First-principles data

According to DFT-PBE, lithium tantalum oxide (Li₅TaO₅) (space group #12) (-0.75% strain applied along the [100] axis) has a calculated smallest direct gap of 3.847 eV.
At the DFT-PBEsol level, wurtzite MgS (space group #186) (hexagonal wurtzite as starting point) shows a B0 of 58 GPa. In the lab, MgS (Fm-3m) shows a bulk modulus of 78.9 GPa (powder, high-pressure equation of state).
According to DFT-PBE, Sr₂PdTeO₆ (space group #87) (in the Sr₂NiTeO₆ lattice) has a DOS near EF (about ±0.2 eV) of 0.180 states/eV per atom.
At the DFT (LDA) level, Sn₃S₅Se (space group #156) shows a mean atomic volume of 21.9 Å³/atom.
According to DFT-r2SCAN, RuNi intermetallic (space group #123) (in the RuIr lattice) has a magnetization M of 1.35 μB/atom.
According to DFT-PBEsol, PbGe₃Se₄ (space group #8) (-1% equibiaxial strain in (010)) has a maximum distance from Se to its first-shell neighbors of 3.079 Å and a strain component in the direction normal to (010) of 0.530 %.
According to DFT-PBE, LiSbO₂ (space group #166) has a calculated smallest direct gap of 1.183 eV.
According to HSE06@PBE, a two-dimensional crystal of PdPtSe₂S₂ has an electron affinity (EA) of 3.87 eV.
At the DFT-PBE level, indium aluminum antimonide (InAlSb₂) (space group #115) (in the GaAlSb₂ lattice) shows a calculated smallest direct gap of 0.943 eV.
At the DFT (LDA) level, Na2MnF4 (space group I4/mmm) shows a conduction-band effective mass of 0.56 m0.
According to SevenNet-l3i5 (machine-learned potential), Cd2SO4 (space group P2/c) (remark: doubtful: it relaxed to a cell whose proportions differ from the given one's by over 8%) has a B0 of 23 GPa.
At the DFT (LDA) level, Sn₃Si₃N₈ (space group #6) (+2.4% biaxial (010) strain at constant perpendicular cell length) shows a conduction-band effective mass of 0.29 m0.
At the PBE0@PBE level, a sheet of W2S3Se (remark: doubtful) shows an ionisation energy of 6.30 eV.
At the DFT-PBEsol level, copper zinc selenide (CuZnSe₂) (space group #26) shows a DOS near EF (about ±0.2 eV) of 0.574 states/eV per atom.
According to PBE+U, Ba₂MnSO₆ (space group #225) has a magnetization M of 0.00 μB/atom.
At the DFT-r2SCAN level, In₅P₂As₃ (space group #44) (+2% equibiaxial strain in (010)) shows a strain energy per atom of 8.194 meV atom⁻¹ and an average in-plane stress (tensile positive) of 2.347 GPa.
According to DFT-PBE, copper indium gallium oxide (Cu₂InGaO₄) (space group #164) (remark: doubtful) has a direction-averaged hole mass mh (harmonic mean) of 3.040 m0.
At the BLYP level, IrCuAl₆ intermetallic (space group #187) shows a DOS near EF (about ±0.2 eV) of 0.332 states/eV per atom.
At the DFT-r2SCAN level, MoAg intermetallic (space group #65) (+2% biaxial (100) strain at constant perpendicular cell length) shows a DOS near EF (about ±0.2 eV) of 0.725 states/eV per atom, a Fermi-surface average of vF of 5.442 10⁵ m/s, a strain energy per atom of 13.34 meV atom⁻¹ and an average in-plane stress (tensile positive) of 6.448 GPa.
According to rev-vdW-DF2, MoSTe (space group #160) (+2.4% equibiaxial strain in (0001)) has a mean atomic volume of 22.5 Å³/atom.
According to vdW-DF-C09, marcasite-type RuSb2 (space group Pnnm) (+1.2% biaxial strain in the (001) plane) (remark: doubtful: the gap is so narrow that the bands may be crossed or inverted) has a calculated smallest direct gap of 0.518 eV. Measurements on unstrained RuSb2 (orthorhombic marcasite-type, Pnnm) find a smallest direct gap of 0.79 eV (single crystal, along c, infrared reflectivity).
At the MACE-MPA-0 (machine-learned potential) level, scandium copper indium oxide (ScCu₂InO₄) (space group #164) (+1.5% equibiaxial strain in (0001)) shows a strain energy per atom of 3.670 meV atom⁻¹ and an average in-plane stress (tensile positive) of 2.771 GPa.
At the r2SCAN+D3(BJ) level, Mo₂SeTe₃ (space group #6) (+1% equibiaxial strain in (001)) shows a cell parameter a of 6.306 Å, a lattice parameter b of 3.471 Å, a lattice constant c of 13.47 Å, a volumetric mass density of 7.362 g cm⁻³, a ⟨dNN⟩ of 2.673 Å and a minimum first-shell coordination distance d_min of Mo of 2.520 Å.
At the rev-vdW-DF2 level, tungsten molybdenum selenide (WMoSe₄) (space group #187) (-0.8% equibiaxial strain in (0001)) shows a cell parameter a of 3.276 Å, a lattice constant c of 13.11 Å, a volumetric mass density of 8.119 g cm⁻³, a ⟨dNN⟩ of 2.538 Å, a minimum first-shell coordination distance d_min of Se of 2.534 Å and a maximum distance from Se to its first-shell neighbors of 2.541 Å.
At the DFT-PBE level, manganese nickel gallium nitride (Mn₂NiGaN) (space group #123) shows a magnetization M of 0.65 μB/atom.
According to MACE-MPA-0 (machine-learned potential), Au9Ag2CuIn3 (space group P3m1) (at 4 GPa) has a mean atomic volume of 20.1 Å³/atom.
According to r2SCAN+rVV10, strontium aluminum hafnium oxide (SrAl₂HfO₆) (space group #121) (remark: doubtful: it includes the strain energy of another functional's geometry) has an E_f of -3.43 eV atom⁻¹.
At the MS2 level, GaBN2 (space group R3m) (at 10 GPa) shows a mean atomic volume of 8.5 Å³/atom.
According to GW (G₀W₀@PBE), scandium nitride (ScN) (space group #194) (pressure: 10 GPa) has a calculated energy band gap of 1.51 eV. When ScN (Fm-3m) at ambient pressure is measured, the band gap is 0.9 eV.
At the DFT-r2SCAN level, GeSi₂C₂Sn (space group #156) shows a DOS near EF (about ±0.2 eV) of 0.288 states/eV per atom.
According to PBEsol+D3(BJ), diamond (C) has a mean atomic volume of 5.6 Å³/atom. When C (Fd-3m) is measured, the volume is 5.67 Å³/atom (283 K, diffraction).
At the DFT-r2SCAN level, BaSrHf2O6 (space group Amm2) shows a calculated smallest direct gap of 4.454 eV.